vdW-DF3-opt1 gives Y₃ScP₄ in Pm3̄m an energy of formation of -1.66 eV per atom.
r²SCAN gives GePtO4 in I41md a mean electron mass of 0.46 electron masses.
MACE-MPA-0 (machine-learned potential) gives In₄Ni₄BiSb₃ in P4̄3m a volume of 21.3 Å³ per atom.
PET-MAD-S 1.6 (machine-learned potential) predicts that BaLu₂As₂ in I4/mmm (remark: without LO-TO splitting) has a top optical phonon of 162 cm⁻¹.
rSCAN predicts that ordered Na₂CdSTe₀.₅Se₀.₅ in Cm has a calculated band gap of 1.59 eV.
SCAN predicts that BaPd₃Au₂ in P6/mmm has a density of states within about 0.2 eV of the Fermi level of 0.657 states/eV per atom.
HSE gives Sr₂MnO₃ in Immm (+1% [010] uniaxial strain) a volume of 14.9 Å³ per atom.
r²SCAN predicts that Fe2Pt3Mn in C2/m (remark: not the ground state) has a volume of 14.3 Å³ per atom.
r²SCAN gives ordered InP₀.₂₅As₀.₅Sb₀.₂₅ in P4̄m2 an elastic constant C44 of 35.63 GPa, a Poisson's ratio (Hill average) of 0.288, a Vickers hardness (empirical estimate) of 4.102 GPa, a longitudinal speed of sound in a polycrystal of 4.117 km/s, a transverse speed of sound in a polycrystal of 2.245 km/s and an elastic Debye temperature of 241.7 K.
SevenNet-0 (machine-learned potential) gives Cd₃BeN₂O in P4/mmm a volume of 13.1 Å³ per atom.
r²SCAN gives SrLaPdIn in F-43m a volume of 28.5 Å³ per atom.
HSE06+D3(BJ) predicts that CuF₃ in C2/m (-0.8% isotropic strain within the (001) plane) has a lowest optical phonon at the zone centre (negative if imaginary) of 170.5 cm⁻¹.
optB86b-vdW predicts that HfGeSe4 in I41/a has a density of states within about 0.4 eV of the Fermi level of 0.287 states/eV per atom.
r²SCAN gives rhombohedral Bi in R3̄m (+3% [11̄00] uniaxial strain) a volume of 36.8 Å³ per atom. When unstrained Bi (R-3m) is measured, the volume is 34.99 Å³/atom (4 K, diffraction).
HSE gives Ca₂SiO₄ in C2/c a calculated smallest direct gap of 6.356 eV.
GGA-PBEsol gives Ti4C3O in Cmmm an electron-phonon coupling constant λ of 0.365 and an electrons' mean free path at 300 K of 8.125 nm.
HSE gives ordered Ba₀.₅Sr₀.₅O₂ in Cmmm (+1% isotropic strain within the (100) plane) a calculated smallest direct gap of 4.238 eV.
LDA (VWN) predicts that ordered LuAl₀.₅Ga₀.₅N₂ in C2/m has a calculated smallest direct gap of 1.571 eV.
HSE predicts that MgCd₂WO₆ in R3 ([0001], [112̄0] shear strain component = +1.5%) has a calculated smallest direct gap of 4.074 eV.
HSE gives YAlO3 in Pnma a calculated band gap of 7.37 eV.
HSE gives Si in Ia3̄ (-0.8% isotropic strain within the (001) plane) a calculated band gap of 0.00 eV. Experimentally, unstrained Si (BC8, Ia-3) has a band gap of 0.03 eV (direct).
r²SCAN gives Cu₂TlGaSe₄ in I4̄2m (remark: without LO-TO splitting) a top optical phonon of 251 cm⁻¹.
r²SCAN predicts that zinc-blende LiI has a volume of 32.7 Å³ per atom. Measurements on LiI (Fm-3m) find a volume of 27.00 Å³/atom (diffraction).
r²SCAN predicts that MgCdSnSe₂S in Cm has an energy of formation of -0.84 eV per atom.
r2SCAN+rVV10 predicts that GeBi4Te7 in P-3m1 (-1.6% uniaxial strain along [11-20]) has an energy relative to the unstrained cell of 1.534 meV/atom and a uniaxial stress, positive in tension of -0.922 GPa.
r²SCAN predicts that CrCo₂In in Fm3̄m has a net moment of 0.88 μB per atom. Measurements on it find a saturation moment per atom of 0.275 μB (Heusler).
GGA-PBEsol gives Mg₂In₃ in R3̄m a lowest optical phonon at the zone centre (negative if imaginary) of 41.50 cm⁻¹.
r²SCAN gives Mo₂H in I4₁/amd (remark: doubtful) a resistivity at 300 K of 88.1 μΩ cm.
r²SCAN gives K₂AgI₂Br in Immm a density of 3.920 g/cm³, a mean distance to the nearest neighbour of 3.101 Å, a lattice constant a of 4.500 Å, a lattice constant b of 6.946 Å, a lattice constant c of 14.09 Å and a mean distance from the Ag site to its 6 nearest neighbours of 3.177 Å.
GGA-PBEsol gives MnTiF₆ in Fm3̄m (-2% [111] uniaxial strain) a largest spin moment on one atom of 4.299 μB, an energy relative to the unstrained cell of 0.786 meV/atom and a uniaxial stress, positive in tension of -0.805 GPa.
HSE gives ordered Ba₀.₅Sr₀.₂₅Ca₀.₂₅ in P4mm (remark: doubtful: it includes the strain energy of another functional's geometry) an energy of formation of 0.02 eV per atom.
r²SCAN predicts that LaSeO₃Cl in P2₁/m has a lattice constant a of 5.707 Å, a lattice constant b of 7.354 Å, a lattice constant c of 6.767 Å, a density of 3.532 g/cm³, a mean distance to the nearest neighbour of 1.996 Å and a β of the conventional cell of 93.98 °.